Calculated properties

TiO2 (space group No. 154), +1.6% (0001) biaxial strain by PW91 -> average volume per atom 20.2 A^3/atom [measured: unstrained TiO2 (P42/mnm): volume = 10.41 Å³/atom (diffraction)]
CaNb2Se6 (space group No. 136) by SevenNet-0 (machine-learned potential) -> average volume per atom 27.2 A^3/atom
ordered CuIn0.5Ga0.5Te2 (space group No. 82) by GGA-PBEsol -> average volume per atom 28.2 A^3/atom
CdZn2S2Te (space group No. 156), +0.5% (11-20) biaxial strain by PET-OMat-S (machine-learned potential) -> average volume per atom 25.2 A^3/atom
RuSi (space group P63/mmc), started as wurtzite by SCAN -> average volume per atom 16.5 A^3/atom
ordered Zn0.5Cd0.5Te (space group No. 160) by GGA-PBEsol -> average volume per atom 31.1 A^3/atom
ordered MoS1.25Se0.75 (space group No. 156), -2.4% (0001) biaxial strain by PET-OMat-S+D3(BJ) (machine-learned potential) -> average volume per atom 17.6 A^3/atom
BiAsO4 (space group No. 14) by SevenNet-0 (machine-learned potential) -> average volume per atom 14.0 A^3/atom [measured: volume = 13.35 Å³/atom (diffraction)]
Bi2Se (space group No. 164), +2.4% [11-20] uniaxial strain by PBE+D3 -> average volume per atom 31.6 A^3/atom
Zr2O3S (space group No. 25), +1% (001) biaxial strain by GGA-PBE -> average volume per atom 17.1 A^3/atom
ordered In0.5Ga0.5S0.5Se0.5 (space group No. 156) by PBE+D3(BJ) -> average volume per atom 25.2 A^3/atom
ordered Sn0.2Si0.3Ge0.5 (space group No. 119), -1.2% (001) biaxial strain by vdW-DF -> average volume per atom 26.3 A^3/atom
TcO3 (space group No. 221) by r²SCAN -> average volume per atom 13.0 A^3/atom
Cd2In3GaO8 (space group R-3m), -0.8% biaxial strain in the (0001) plane by MACE-MPA-0 (machine-learned potential) -> average volume per atom 13.7 A^3/atom
Cs2AgSbI6 (space group No. 123), -2.25% [110] uniaxial strain by PBE+D3 -> average volume per atom 44.4 A^3/atom
Nb by WC -> average volume per atom 17.7 A^3/atom [measured: volume = 18.07 Å³/atom (diffraction)]
rock-salt ZrN (space group No. 225) by GGA-PBE -> average volume per atom 12.0 A^3/atom [measured: volume = 11.99 Å³/atom (diffraction)]
Cs2LiSbI6 (space group Fm-3m), at 3 GPa by r²SCAN -> average volume per atom 37.7 A^3/atom
Ru4Ir (space group No. 139) by GGA-PBE -> average volume per atom 13.9 A^3/atom
ordered Hf0.5Ti0.5O2 (space group No. 47), -3.6% [100] uniaxial strain by CHGNet 0.3.0 (machine-learned potential) -> average volume per atom 11.6 A^3/atom
NaLaZr2O6 (space group No. 225) by r²SCAN -> average volume per atom 14.0 A^3/atom
Hf3Si3N8 (space group No. 146) by GGA-PBEsol -> average volume per atom 11.5 A^3/atom
ordered Sr0.5Ca0.5CuSe2 (space group No. 123), -2.25% (100) biaxial strain by GGA-PBE -> average volume per atom 23.7 A^3/atom
chalcopyrite MgSiN2 by LAK -> average volume per atom 10.6 A^3/atom